## Fe1 Ru2 Sn1 (Fm$\bar{3}$m)
AM05 results
electronic DOS in a window of about ±0.4 eV centered on the Fermi energy: 0.819 states/eV per atom
spin polarization near the Fermi level: 24.64 %
maximum spin magnetic moment on a single atom: 3.065 μB
experimental value: ordered moment 3.16 μB (for Fe, at 15 K, by neutron diffraction, on a powder)

## Se1 Ti1 (P6$_{3}$/mmc)
GFN1-xTB (tight binding) results
electronic DOS in a window of about ±0.4 eV centered on the Fermi energy: 3.272 states/eV per atom